Relaxed structures from a DFT study of GaSb (F-43m) with Si on 3.12% of the Ga sites (5.5×10²⁰ cm⁻³); periodic array of neutral dopants, at the undoped r2SCAN+rVV10 lattice

They can include metastable forms, forms that only their symmetry keeps from distorting, and reference structures, such as a clean host or a free molecule. Many lattices were held, and may come from another functional.

A doped cell (31 Ga, 32 Sb and 1 Si atoms), relaxed in r2SCAN on the undoped crystal's lattice:
64
Lattice="12.2093 0 0 0 12.2093 0 0 0 12.2093" pbc="T T T"
Ga 9.154 3.053 0.021
Ga 6.1 6.106 -0.001
Ga 3.05 9.159 0.02
Sb 1.51 1.514 1.512
Sb 7.617 1.531 1.526
Sb 4.569 4.573 1.525
Sb 10.677 4.59 1.526
Sb 1.525 7.624 1.526
Sb 7.633 7.639 1.526
Sb 4.585 10.684 1.526
Sb 10.695 10.696 1.51
Ga 9.155 0.025 3.047
Ga 6.098 3.059 3.055
Ga 12.182 3.054 3.051
Ga 3.053 6.103 3.053
Ga 9.151 6.111 3.054
Ga 0.019 9.156 3.054
Ga 6.105 9.157 3.055
Ga 3.052 12.19 3.054
Sb 4.57 1.53 4.572
Sb 10.676 1.53 4.587
Sb 1.524 4.572 4.568
Sb 7.63 4.58 4.578
Sb 4.577 7.631 4.577
Sb 10.679 7.638 4.572
Sb 1.527 10.682 4.586
Sb 7.638 10.684 4.568
Ga 6.104 0 6.1
Ga 12.206 0.002 6.101
Ga 3.053 3.059 6.1
Ga 9.151 3.057 6.111
Ga 0.001 6.106 6.101
Ga 6.104 6.106 6.102
Ga 3.054 9.154 6.108
Ga 9.151 9.156 6.1
Sb 1.524 1.53 7.619
Sb 7.635 1.525 7.636
Sb 4.579 4.58 7.628
Sb 10.683 4.574 7.635
Sb 1.526 7.637 7.636
Sb 7.627 7.631 7.628
Sb 4.572 10.684 7.633
Sb 10.681 10.683 7.62
Ga 3.052 0.024 9.151
Ga 0.02 3.054 9.156
Ga 6.109 3.057 9.152
Ga 3.056 6.108 9.152
Ga 9.151 6.101 9.151
Ga 6.097 9.154 9.152
Ga 12.186 9.157 9.155
Ga 9.155 12.187 9.155
Sb 4.585 1.53 10.678
Sb 10.695 1.512 10.696
Sb 1.526 4.589 10.68
Sb 7.635 4.574 10.683
Sb 4.569 7.638 10.681
Sb 10.679 7.622 10.678
Sb 1.511 10.7 10.694
Sb 7.619 10.681 10.679
Ga 6.102 0.001 12.206
Si 12.207 0.001 12.208
Ga 3.051 3.053 12.185
Ga 12.207 6.106 12.207
Ga 9.153 9.156 12.184
